Computed values

| formula | space group | system | experiment | method | remark | average volume per atom [Å³ per atom] |
|---|---|---|---|---|---|---|
| Bi2TiAlO6 | I4/m | at p = 12 GPa | - | GGA-PBEsol | - | 11.0 |
| Ge2HfN4 | P21/m | - | - | MACE-MPA-0 (machine-learned potential) | - | 13.8 |
| ZnSO4 | I-4 | - | ZnSO4 (Pnma): volume = 11.48 Å³/atom (diffraction) | GGA-PBEsol | - | 15.2 |
| Zr3Si3N8 | R-3m | - | - | GGA-PBE | - | 11.1 |
| AlGa3P3As | Cm | - | - | GGA-PBE | - | 21.5 |
| Ta3Co5B2 | P4/mbm | - | - | GGA-PBE | - | 11.5 |
| TlPbI3 | Pm-3m | at p = 2 GPa | TlPbI3 (Cmcm) at ambient pressure: volume = 40.81 Å³/atom (diffraction) | rVV10 | - | 45.6 |
| HgCdSeTe | R3m | - | - | DFT-LDA | - | 24.4 |
| AgAl | R-3m | -1.2% isotropic strain within the (0001) plane | - | DFT-LDA | - | 15.6 |
| B1 CaS | - | +2.4% isotropic strain within the (111) plane | unstrained CaS (Fm-3m): volume = 23.03 Å³/atom (diffraction) | AM05 | - | 23.3 |
| Au3Ag4In5 | Cm | -0.75% isotropic strain within the (010) plane | - | SevenNet-0 (machine-learned potential) | - | 20.9 |
| Ba3Zr2NbO9 | P4/mmm | - | - | SevenNet-0 (machine-learned potential) | - | 15.1 |
| Ga5AlN6 | R3 | +0.5% strain applied along the [0001] axis | - | GGA-PBEsol | - | 11.3 |
| SrMnSbF | P4/nmm | +1.5% strain applied along the [001] axis | - | PET-OMat-S (machine-learned potential) | doubtful: it relaxed to a cell whose proportions differ from the given one's by over 8% | 24.0 |
| Sc3CoBC3 | Cm | +0.75% uniaxial strain along [100] | - | PET-OMat-S (machine-learned potential) | - | 11.6 |
| WTiO4 | Cmmm | -1.2% uniaxial strain along [001] | - | GGA-PBE | - | 11.0 |
| SmNiO3 | Pnma | - | volume = 10.96 Å³/atom (diffraction) | PBE+U | - | 11.4 |
| rutile NiF2 | P42/mnm | - | volume = 11.11 Å³/atom (diffraction) | CHGNet 0.3.0 (machine-learned potential) | not the ground state | 11.5 |
| PbSi2S | Cm | at 1.5 GPa | - | rev-vdW-DF2 | - | 21.8 |
| ordered Si0.5Sn0.5 | Pmma | - | - | PET-MAD-S 1.6 (machine-learned potential) | - | 27.0 |
| MgCd3Zn2O6 | P3m1 | - | - | GGA-PBE | - | 14.6 |
| PtSc2SnO6 | P-6m2 | - | - | MACE-MPA-0 (machine-learned potential) | - | 13.2 |
| AgInBr2 | P-3m1 | - | - | GGA-PBE | - | 30.3 |
| Pb2NbSnO6 | P4/mmm | - | - | PET-MAD-S 1.6 (machine-learned potential) | - | 13.5 |